Calculated properties

titanium zirconium vanadium sulfide TiZrVS6 (P3m1) / r2SCAN+rVV10 / D(E) averaged from about 0.2 eV below to about 0.2 eV above EF 0.194 states/eV per atom / spin polarisation near the Fermi level 81.99 % / maximum site-projected spin moment 1.281 Bohr magnetons
lanthanum tantalum platinum silicide La2TaPt4Si3 (P-4m2), on the lattice of Ca2TaPt4Si3 / DFT (r2SCAN) / D(E) averaged from about 0.2 eV below to about 0.2 eV above EF 0.573 states/eV per atom / Voigt–Reuss–Hill shear modulus 55.41 GPa / Young's modulus (Voigt–Reuss–Hill average) 151.8 GPa / single-crystal elastic constant C11 274.9 GPa / single-crystal elastic constant C12 126.0 GPa / single-crystal elastic constant C13 172.2 GPa
Ba2P2O5 (P4/mmm), on the lattice of Ba2V2O5 / AM05+SOC / D(E) averaged from about 0.2 eV below to about 0.2 eV above EF 0.114 states/eV per atom
intermetallic Fe3Ni5 (P4/mmm), at 6 GPa / DFT (r2SCAN) / D(E) averaged from about 0.2 eV below to about 0.2 eV above EF 0.590 states/eV per atom / spin polarisation near the Fermi level -56.93 % / maximum site-projected spin moment 2.887 Bohr magnetons
Ti3Ga (I4/mmm), +3% biaxial strain in the (001) plane, other dimensions held / DFT (LDA) / D(E) averaged from about 0.2 eV below to about 0.2 eV above EF 1.044 states/eV per atom / Fermi-surface average of vF 2.283 10⁵ m/s
UFeAl (P-62m) / DFT (LDA) / D(E) averaged from about 0.2 eV below to about 0.2 eV above EF 1.827 states/eV per atom / maximum site-projected spin moment 0.000 Bohr magnetons
MnFe5Ga2 (I4/mmm) / PBEsol+SOC / D(E) averaged from about 0.2 eV below to about 0.2 eV above EF 1.096 states/eV per atom / maximum site-projected spin moment 2.333 Bohr magnetons / maximum on-site orbital magnetic moment (absolute value) 0.045 Bohr magnetons
intermetallic CoAgSn2 (P-3m1), on the lattice of CoCuSn2 / WC / D(E) averaged from about 0.2 eV below to about 0.2 eV above EF 0.556 states/eV per atom / Fermi-surface average of vF 6.241 10⁵ m/s
intermetallic IrPt5 (C2/m), at 16 GPa / DFT-PBEsol / D(E) averaged from about 0.2 eV below to about 0.2 eV above EF 1.448 states/eV per atom / Voigt–Reuss–Hill shear modulus 117.4 GPa / Young's modulus (Voigt–Reuss–Hill average) 319.9 GPa / Voigt-Reuss-Hill Poisson ratio ν_VRH 0.362 / aggregate compressional wave velocity VP 4.879 km/s / transverse elastic wave velocity in the polycrystal 2.271 km/s
Y4Sb3S (Pmm2), on the lattice of Y4Sb3Se / BEEF-vdW / D(E) averaged from about 0.2 eV below to about 0.2 eV above EF 0.368 states/eV per atom
Heusler MnPd2In, +1% biaxial strain in the (001) plane / DFT-PBEsol / D(E) averaged from about 0.2 eV below to about 0.2 eV above EF 0.484 states/eV per atom / Fermi-surface average of vF 6.836 10⁵ m/s / spin polarisation near the Fermi level -23.29 % / maximum site-projected spin moment 3.865 Bohr magnetons / MAE per atom (> 0 for easy axis) 0.015 meV atom⁻¹ / magnetocrystalline anisotropy energy density (positive for an easy axis) 0.157 MJ/m³ [experimental value: unstrained MnPd2In (Fm-3m): ordered moment 4.3 μB (powder, for Mn, neutron diffraction)]
intermetallic La2Li3AlPb4 (P-4m2) / WC / D(E) averaged from about 0.2 eV below to about 0.2 eV above EF 0.146 states/eV per atom